Calculated properties

| crystal | functional | atomic volume [Å³ per atom] | experimental value |
|---|---|---|---|
| Bi2Te3-type In2Te3 | HSE06+D3(BJ) | 29 | In2Te3 (F-43m): volume = 35.18 Å³/atom (diffraction) |